- Zr₆CN₅ (C2/m, no. 12): r2SCAN density of states within about 0.4 eV of the Fermi level 0.287 states/eV per atom
- MgO (magnesium monoxide): PBE energy of formation -2.68 eV per atom [expt.: formation enthalpy -601.7 kJ/mol (298 K, Kubaschewski thermochemical tables)]
- rucklidgeite (PbBi₂Te₄), freestanding sheet, 1-layer: LDA ionization potential 5.53 eV
- ordered BiSbSe₁.₅Te₀.₅S (Pm, no. 6): PBE+D3(BJ) mean distance from Te to its 3 nearest neighbours 3.011 Å, mean distance from S to its 3 nearest neighbours 2.815 Å